Simulation summary

We ran DFT-HSE06 on InScSrO4 (Pmc21, orthorhombic) and found that its computed lowest direct bandgap is 4.85 eV and its computed Eg (with SOC) is 4.77 eV.

When Au3CsS2 (P-3m1, trigonal) is calculated with DFT-HSE06, the computed lowest direct bandgap is 3.05 eV.

When Na2BaGa2O2N2 (P42/m) is calculated with DFT-HSE06, the computed lowest direct bandgap is 2.83 eV.

We ran DFT-HSE06 on Ta2SrSi4O14 (Pc, monoclinic) and found that its computed lowest direct bandgap is 5.79 eV.

When Be2Si3CN4 (P-4m2, tetragonal) is calculated with DFT-HSE06, the computed lowest direct bandgap is 3.39 eV, the crystallographic density Dx is 3.28 g/cc and the formation energy with respect to competing phases is 35 meV per atom.

When Gd2O3 (R-3c, rhombohedral) is calculated with DFT-HSE06, the computed lowest direct bandgap is 5.81 eV and the computed Eg (with SOC) is 5.52 eV. Measurements on Gd2O3 (C2/m) find an optical gap of 5.1 eV (roughly, at an unstated temperature, by electron energy-loss spectroscopy, on a thinned polycrystal). Measurements on Gd2O3 (cubic, Ia-3) find a band gap of 5.4 eV.

We ran r2SCAN+rVV10 on stannite GaZn2CuSe4 (I-42m, tetragonal) and found that its computed lowest direct bandgap is 1.07 eV.

We ran DFT-HSE06 on LuB3O6 (R3c, rhombohedral) and found that its computed lowest direct bandgap is 6.90 eV.

When MgIn2P12N22 (C2/m) is calculated with DFT-HSE06, the computed lowest direct bandgap is 4.40 eV and the formation energy with respect to competing phases is 7 meV per atom.

When IrCoSb6 (C2/m, monoclinic) is calculated with DFT-HSE06, the computed lowest direct bandgap is 0.46 eV and the computed Eg (with SOC) is 0.46 eV.

When Li2SrS2 (Pnma) is calculated with HSE06+D3, the computed lowest direct bandgap is 3.78 eV, the crystallographic density Dx is 3.08 g/cc and the formation energy with respect to competing phases is 49 meV per atom.

We ran DFT-HSE06 on RbTlS2 (R-3m) and found that its computed lowest direct bandgap is 1.77 eV.

When SrB2O4 (Pbcn, orthorhombic) is calculated with DFT-HSE06, the computed lowest direct bandgap is 7.04 eV.

When Cu2SiTe3 (Cc) is calculated with DFT-HSE06, the computed lowest direct bandgap is 1.00 eV.

When Cs2Hf3Ge3WO16 (Cm, monoclinic) is calculated with r2SCANh, the computed lowest direct bandgap is 4.80 eV, the crystallographic density Dx is 4.36 g/cc and the formation energy with respect to competing phases is 80 meV per atom.

When α-MoHg2O4 is calculated with DFT-HSE06, the computed lowest direct bandgap is 2.56 eV and the computed Eg (with SOC) is 2.46 eV.

When 2H-NbLiS2 is calculated with DFT-HSE06, the computed lowest direct bandgap is 1.99 eV.

When ordered Cd0.5Zn0.5Sb1.5As0.5 (P41, tetragonal) is calculated with r2SCANh, the computed lowest direct bandgap is 1.24 eV, the crystallographic density Dx is 5.51 g/cc and the formation energy with respect to competing phases is 33 meV per atom.

When Bi2CdCs4 (R-3m, rhombohedral) is calculated with DFT-HSE06, the computed lowest direct bandgap is 1.10 eV and the computed Eg (with SOC) is 0.64 eV.

We ran DFT-HSE06 on Ba3BN3 (P63/m, hexagonal) and found that its computed lowest direct bandgap is 0.84 eV and its computed Eg (with SOC) is 0.78 eV.

When CuAlS2 (Pmc21) is calculated with DFT-HSE06, the computed lowest direct bandgap is 2.93 eV, the crystallographic density Dx is 3.44 g/cc and the formation energy with respect to competing phases is 12 meV per atom. As measured, CuAlS2 (I-42d) has a band gap of 3.5 eV (optical absorption and thermoreflectance). As measured, CuAlS2 (chalcopyrite, I-42d) has a density of 3.47 g/cm³.

When ThIn2O4 (P4/mmm, tetragonal) is calculated with DFT-HSE06, the computed lowest direct bandgap is 2.42 eV and the computed Eg (with SOC) is 2.31 eV.

When MgZr2O5 (Cmcm) is calculated with DFT-r2SCAN, the computed lowest direct bandgap is 5.01 eV.

We ran DFT-HSE06 on RbBiC2O6 (P21, monoclinic) and found that its computed lowest direct bandgap is 5.58 eV.